DFT results

hexagonal FeN3O3Cl in #186 / r2SCAN+U+rVV10 / cell volume per atom: 16.4 Å³/atom
orthorhombic NbV3O8 in #38 / r2SCAN+U / cell volume per atom: 10.5 Å³/atom
monoclinic CoAl2Si2 in #12 / r²SCAN / blueshift of the highest-frequency Raman-active mode under 1% linear compression: 19.5 cm⁻¹
4H-ZnS in P63mc / r2SCAN, static, by perturbation theory / maximum static nonlinear optical coefficient d over all directions for parallel polarisations: 11.39 pm/V / zero-frequency second-order non-linear optical coefficient d of the powder: 5.76 pm/V
ScZn12 in I4/mmm / r²SCAN / density ρ: 7.21 g/cm3 / energy above the lowest-energy combination of other phases: -9 meV per atom / E_coh: 1.82 eV atom⁻¹ / DOS at the Fermi level: 0.19 per eV per atom
rock-salt YN in Fm-3m / r2SCANh / calculated E_g^dir: 1.56 eV / calculated E_g^SOC: 1.12 eV / density ρ: 5.84 g/cm3 / energy above the lowest-energy combination of other phases: -343 meV per atom [experiment: smallest direct gap 1.45 eV (powder, optical absorption edge), band gap 1.5 eV, density 5.89 g/cm³ (X-ray density)]
trigonal YZnAlGe2 in #156 / r²SCAN / formation energy: -0.52 eV atom⁻¹
tetragonal La2Cu2Sn in #127 / r²SCAN / compression modulus: 63 GPa
orthorhombic MgBe2Se3 in #36, start: r²SCAN / GW (G0W0@r2SCAN) / calculated band gap E_g: 5.19 eV
orthorhombic Ca3Ag2Sn3 in #63 / r²SCAN / density ρ: 5.49 g/cm3 / energy above the lowest-energy combination of other phases: 29 meV per atom / E_coh: 3.30 eV atom⁻¹ / DOS at the Fermi level: 0.38 per eV per atom
orthorhombic NaFeSnO4 in #26 / r2SCAN+U / formation energy: -1.87 eV atom⁻¹
Sc2SeO6 in P212121 / r²SCAN / calculated E_g^dir: 3.55 eV
hexagonal Zr3InC2 in #194, (10-10) surface / r²SCAN / surface formation energy: 1.87 J m-2
orthorhombic NaLiTe in #62, wavelength: 315, thickness: 2000, diameter: 80, bias: 5, gap: HSE06, bands: semilocal, hole mobility: 1 / a photodiode's simulation (drift-diffusion from r2SCAN and HSE06, with an input set by hand) (remark: with an input set by hand) / photodetector bandwidth: 2.04 GHz / QE at 315 nm: 100 % / bandwidth-efficiency product: 2.04 GHz / saturation photocurrent density: 165.6 A/cm²
tetragonal Nb4NiBi2 in #140 / r²SCAN / density ρ: 10.12 g/cm3 / energy above the lowest-energy combination of other phases: 28 meV per atom / E_coh: 5.07 eV atom⁻¹ / DOS at the Fermi level: 0.88 per eV per atom
L10 FeNi in #123 / r²SCAN / maximum on-site magnetic moment: 2.95 μ_B / saturation magnetization: 1.85 T / magnitude of the spin polarisation P at the Fermi energy: 55 % / ferromagnetic stabilization energy relative to the lowest competing magnetic order: 137 meV per magnetic atom [experiment: Fe0.5Ni0.5 (alloy, Fm-3m): ordered moment 2.6 μB (for Fe, neutron diffraction and magnetometry); FeNi (fcc, Fm-3m): saturation magnetisation 1.6 T]